Calculated properties

keatite (silicon(IV) oxide), +1.5% uniaxial strain along [001]
functional: CHGNet 0.3.0 (machine-learned potential)
volume: 14.8 Å^3/atom
expt.: unstrained SiO2 (P41212): volume 13.34 Å³/atom (diffraction)

Ni4AgSe8 (F-43m)
functional: DFT-PBEsol
volume: 19.6 Å^3/atom

Hf3Si2O10 (R-3m)
functional: DFT-r2SCAN
volume: 9.5 Å^3/atom

nickel(II) selenite (NiSeO3) (Pnma), -1.5% biaxial strain in the (001) plane
functional: MACE-MPA-0 (machine-learned potential)
remark: not the ground state
volume: 11.3 Å^3/atom

C8H9IN2O3 (P-1)
functional: HSE06+D3
volume: 11.3 Å^3/atom

RbLi3S2 (C2/m)
functional: DFT-r2SCAN
volume: 20.6 Å^3/atom

K4TlInCl6 (C2/m)
functional: PET-OMAD-S (machine-learned potential)
volume: 30.7 Å^3/atom

V5Ge (Cmmm)
functional: SevenNet-l3i5 (machine-learned potential)
volume: 13.6 Å^3/atom

Rb4ZnCdGeSn (Cm), Cm order with 50% unlike pairs
functional: DFT-PBEsol
volume: 37.0 Å^3/atom

InAu2Bi (P-1)
functional: PET-OMat-S (machine-learned potential)
volume: 24.8 Å^3/atom

CoIn6 (P4/mmm)
functional: HISS
volume: 22.6 Å^3/atom

IrAgCu2Al4 (P3m1)
functional: MACE-MPA-0 (machine-learned potential)
volume: 15.3 Å^3/atom